| compound | symmetry | case | experiment | method | remark | cell volume per atom [Å³/atom] |
|---|---|---|---|---|---|---|
| MgCd₃Zn₂O₆ | P3m1, No. 156 | - | - | WC | - | 14 |
| m-zirconium oxide | - | under biaxial strain of -1.5% in the (001) plane | unstrained ZrO2 (P21/c): volume 11.74 Å³/atom (diffraction) | PBEsol | - | 11 |
| Co₅Pt₃SiGe₃ | P3m1, No. 156 | - | - | MACE-MPA-0 (machine-learned potential) | - | 13 |
| wurtzite aluminium nitride | P6₃mc, No. 186 | - | volume 10.43 Å³/atom (diffraction) | SevenNet-0+D3(BJ) (machine-learned potential) | - | 10 |
| MgHgSnGeO₆ | R3, No. 146 | - | - | SevenNet-l3i5 (machine-learned potential) | - | 12 |
| Na2AlBC2 | P-6m2 | at 6 GPa | - | PET-MAD-S 1.6 (machine-learned potential) | - | 12 |
| GeSiN₂O | P1, No. 1 | P1 ordered phase, 62% dissimilar pairs | - | LDA | - | 12 |
| hexagonal close-packed metallic lead | - | - | volume 29.31 Å³/atom (diffraction) | PET-OMat-S (machine-learned potential) | - | 32 |
| tricadmium diphosphide | Pn3̄m, No. 224 | - | volume 22.25 Å³/atom (diffraction) | PBE+rVV10L | - | 24 |
| GeBiSb3Te7 | P3m1 | +0.75% biaxial strain in the (0001) plane | - | rev-vdW-DF2 | - | 32 |
| B2 HfRu | Pm3̄m, No. 221 | - | volume 16.90 Å³/atom (diffraction) | LDA | - | 16 |
| WMoO₄ | Pnc2, No. 30 | - | - | SevenNet-0 (machine-learned potential) | doubtful: it relaxed to a cell whose proportions differ from the given one's by over 8% | 12 |